First-principles data

formula & space group & case & method & remark & average volume per atom [Å³ per atom] & observed \\
\hline
diiron boride (Fe2B) & I4/mcm, #140 & under an applied pressure of 3 GPa & PBEsol & - & 8.5 & Fe2B (I4/mcm) at ambient pressure: volume 9.24 Å³/atom (diffraction) \\
Pt3Fe8Co & P2/m, #10 & - & PBEsol & - & 12.3 & - \\
Nb4Se3S5 & Cm, #8 & Cm-ordered, unlike-pair fraction 58% & r2SCAN+D3(BJ) & - & 20.4 & - \\
AlLiAgSc & F-43m, #216 & - & r²SCAN & - & 16.8 & - \\
InAgOS & P21/c, #14 & - & r²SCAN & doubtful & 19.6 & - \\
TiY3N & Pm-3m, #221 & - & SevenNet-l3i5 (machine-learned potential) & - & 22.6 & - \\
Hf2W2C3 & C2/m & - & MACE-MPA-0 (machine-learned potential) & - & 12.9 & - \\
Pd3FeTi4 & P4/mmm, #123 & - & SevenNet-0 (machine-learned potential) & - & 15.0 & - \\
Cu4AgPt2 & R3m, #160 & - & r²SCAN & - & 13.6 & - \\
KNaLiAu3P2 & R3m & - & vdW-DF-cx & - & 21.8 & - \\
Mg6PbO8 & Fm-3m & - & PBEsol & - & 10.7 & - \\
CoTi2Si2 & P4/mbm, #127 & - & HSE12+SOC & - & 13.3 & - \\
GaInHf4C2 & R-3m, #166 & - & HSE06 & - & 16.9 & - \\
dicalcium aluminate (Ca2Al2O5) & Ima2, #46 & under an applied pressure of 2 GPa & HSE06 & - & 11.2 & - \\
Mn4YBaP4 & P4/mmm, #123 & under an applied pressure of 3 GPa & MACE-MPA-0 (machine-learned potential) & - & 16.2 & - \\
GePbC & P-3m1, #164 & - & r2SCAN+rVV10 & - & 20.2 & - \\
Pd3Au2Ga2 & C2/m & - & HISS & - & 16.0 & - \\
NiBa2O3F & P4/nmm, #129 & - & PBEsol & - & 14.8 & - \\
TiNbSn2As2 & P4mm & +3% biaxial strain in the (001) plane & PET-MAD-S 1.6 (machine-learned potential) & - & 20.8 & - \\
Cd7HgS6Se2 & P3m1 & - & Stillinger-Weber (force field) & - & 25.6 & - \\
Sr2BiPO6 & Cmc21 & - & HSE06 & - & 16.1 & - \\
TiNaCs2Cl6 & Fm-3m, #225 & - & SOGGA11 & - & 36.4 & - \\
alpha-NiS & P63/mmc & - & PBEsol & - & 12.7 & volume 13.71 Å³/atom (300 K, diffraction) \\
Ti2Hf4SiGe3 & Amm2, #38 & - & r²SCAN & - & 17.7 & - \\